Simulation summary

Crystal, Symmetry, Method, Result, expt.
Sc3Ru2Au, P4/mmm, DFT (PBEsol), formation enthalpy -0.69 eV per atom, -
Tl₂HgGeTe₄, "I4̄2m, #121", r2SCAN meta-GGA, volume per atom 32.9 Å³/atom, "volume 30.85 Å³/atom (175 K, diffraction)"